DFT results

When TlAsSe2 (P21/c) is measured, the volume is 27.29 Å³/atom (293 K, diffraction). Calculations on TlAsSe2 in P2_1/c, No. 14 with revTPSS yield a volume of 27.2 Å³ per atom.